Simulation summary

GaTeCl (P2$_1$/m, #11) by LDA -> volume 27 Å³/atom; vs expt.: GaTeCl (Pnnm): volume 28.80 Å³/atom (diffraction)
TiPdGe (P$\bar{6}$2m, #189), -1% uniaxial strain along [11-20] by N12 -> volume 15 Å³/atom; vs expt.: unstrained TiPdGe (P-62m): volume 15.52 Å³/atom (293 K, diffraction)